{"formula": "h-BN", "sg": "P63/mmc", "case": "-1% biaxial strain in the (0001) plane", "xc": "BLYP", "me* [m0]": 0.53}
{"formula": "MoVS4", "sg": "C2/m, No. 12", "xc": "rVV10", "atomic volume [Å³/atom]": 18}
{"formula": "InTlNP", "sg": "R3m, No. 160", "case": "at 6 GPa", "xc": "GGA-PBEsol", "remark": "doubtful", "Fermi-surface average of vF [10⁵ m/s]": 4.084}
{"formula": "ZrHf2CN2", "sg": "P-3m1, No. 164", "xc": "PET-OMat-S (machine-learned potential)", "GH [GPa]": 150.0, "Hill-averaged Young's modulus [GPa]": 372.4, "elastic tensor component C11 [GPa]": 437.6, "elastic tensor component C12 [GPa]": 134.0, "elastic tensor component C13 [GPa]": 153.5, "elastic tensor component C33 [GPa]": 405.9}
{"formula": "Bi2AuAgBa2", "sg": "P-6m2, No. 187", "case": "-3% uniaxial strain along [0001], other dimensions held", "xc": "DFT-LDA", "remark": "without LO-TO splitting", "highest phonon wavenumber at q = 0 (without LO–TO splitting) [cm⁻¹]": 141}
{"formula": "Cu3Co", "sg": "Pm-3m, No. 221", "xc": "PET-OMat-S (machine-learned potential)", "formation energy [eV per atom]": 0.2}
{"formula": "AsPS3", "sg": "C2/m", "case": "on the lattice of AsPSe3", "xc": "HSE06@PBE", "calculated band-gap energy [eV]": 0.8}
{"formula": "AlIn2PAs2", "sg": "Cm, No. 8", "xc": "vdW-DF", "hole effective mass mh* harmonically averaged over directions [m0]": 0.167}
{"formula": "Cd2SSe", "sg": "P3m1, No. 156", "case": "-3% biaxial strain in the (0001) plane", "xc": "GGA-PBEsol", "energy difference ΔE with respect to the unstrained lattice [meV/atom]": 14.12, "average in-plane normal stress (+ tensile, − compressive) [GPa]": -2.799}
{"formula": "AlPt", "sg": "R-3m, No. 166", "xc": "PET-OMat-S (machine-learned potential)", "structural energy difference relative to the P213 form [meV/atom]": 282.1}
{"formula": "GeSnO4", "sg": "Cmmm, No. 65", "case": "-3% uniaxial strain along [010]", "xc": "LDA (VWN)", "calculated band-gap energy [eV]": 1.0}
{"formula": "VTiZrN3", "sg": "P3m1, No. 156", "case": "+1.6% uniaxial strain along [1-100]", "xc": "r2SCAN meta-GGA", "length of lattice vector a [Å]": 3.103, "c lattice constant [Å]": 7.379, "volumetric mass density [g cm⁻³]": 6.324, "mean NN distance [Å]": 2.136, "shortest N–neighbor distance in the first coordination shell [Å]": 2.107, "d_max from N to its first coordination shell [Å]": 2.263}
{"formula": "MoTiTe4", "case": "sheet", "xc": "optB88-vdW", "density of states within about 0.2 eV of the Fermi energy [states/eV per atom]": 0.709}
{"formula": "Sn2SiGeO8", "sg": "Immm, No. 71", "case": "+1% biaxial strain in the (001) plane", "xc": "rigid-ion Morse (force field)", "energy difference ΔE with respect to the unstrained lattice [meV/atom]": 4.222, "average in-plane normal stress (+ tensile, − compressive) [GPa]": 6.390}
{"formula": "GaAuS2", "sg": "R-3m, No. 166", "xc": "PW91", "remark": "doubtful: it includes the strain energy of another functional's geometry", "formation energy [eV per atom]": -0.4}
{"formula": "NaAgF2", "sg": "P4/mmm", "xc": "GGA-PBEsol", "remark": "doubtful: the gap is so narrow that the bands may be inverted", "me* [m0]": 0.44}
{"formula": "BaSrTi2O6", "sg": "Pmm2", "case": "+0.8% uniaxial strain along [001]", "xc": "SCAN", "me* [m0]": 0.71}
{"formula": "wurtzite InN", "xc": "r2SCAN meta-GGA", "atomic volume [Å³/atom]": 16, "expt.": "volume = 15.39 Å³/atom (diffraction)"}
{"formula": "NiVTa", "sg": "Amm2, No. 38", "xc": "GGA-PBE", "atomic volume [Å³/atom]": 14}
{"formula": "TaAlO4", "sg": "P-4m2, No. 115", "xc": "SevenNet-l3i5 (machine-learned potential)", "atomic volume [Å³/atom]": 10, "expt.": "TaAlO4 (C2/m): volume = 11.73 Å³/atom (diffraction)"}
{"formula": "Zr2Sr2O3S3", "sg": "Pmmm, No. 47", "xc": "PBE0@PBE", "calculated band-gap energy [eV]": 3.0}
{"formula": "Th2PdAu3", "sg": "P-6m2", "xc": "MACE-MPA-0 (machine-learned potential)", "incompressibility [GPa]": 107}
{"formula": "VHfSi4", "sg": "Amm2, No. 38", "case": "at 5 GPa", "xc": "GGA-PBEsol", "calculated band-gap energy [eV]": 0.0}
{"formula": "PbOS", "sg": "P4/nmm, No. 129", "xc": "DFT-LDA", "formation energy [eV per atom]": -0.4}
{"formula": "HgTm", "sg": "Pm-3m, No. 221", "xc": "PBE+D3+U", "atomic volume [Å³/atom]": 25, "expt.": "volume = 23.96 Å³/atom (diffraction)"}
{"formula": "BaSrScNbO6", "sg": "P4/nmm", "case": "-3.6% uniaxial strain along [110]", "xc": "HSE06 hybrid DFT", "calculated band-gap energy [eV]": 1.9}
{"formula": "Al3FeCo2Ni2", "sg": "I4mm", "case": "-0.8% uniaxial strain along [100]", "xc": "EAM (force field)", "atomic volume [Å³/atom]": 13}
{"formula": "Ni4CoSi10", "sg": "R-3m, No. 166", "xc": "GGA-PBE", "length of lattice vector a [Å]": 3.831, "c lattice constant [Å]": 46.91, "volumetric mass density [g cm⁻³]": 4.800, "mean NN distance [Å]": 2.328, "shortest Ni–neighbor distance in the first coordination shell [Å]": 2.334, "d_max from Ni to its first coordination shell [Å]": 2.393}
{"formula": "Ni3Cu4MnO8", "sg": "R-3m, No. 166", "xc": "PBE+U", "magnetic moment per atom [μ_B/atom]": 0.4}
{"formula": "wurtzite CdSe", "sg": "P6_3mc, No. 186", "xc": "GGA-PBEsol", "atomic volume [Å³/atom]": 28, "expt.": "volume = 28.05 Å³/atom (diffraction)"}
{"formula": "GaNd", "sg": "Cmcm, No. 63", "case": "+2% biaxial strain in the (010) plane", "xc": "GGA-PBE", "magnetic moment per atom [μ_B/atom]": 1.8}
{"formula": "Ti8C5", "sg": "R-3m", "xc": "SCAN", "density of states within about 0.4 eV of the Fermi energy [states/eV per atom]": 0.462}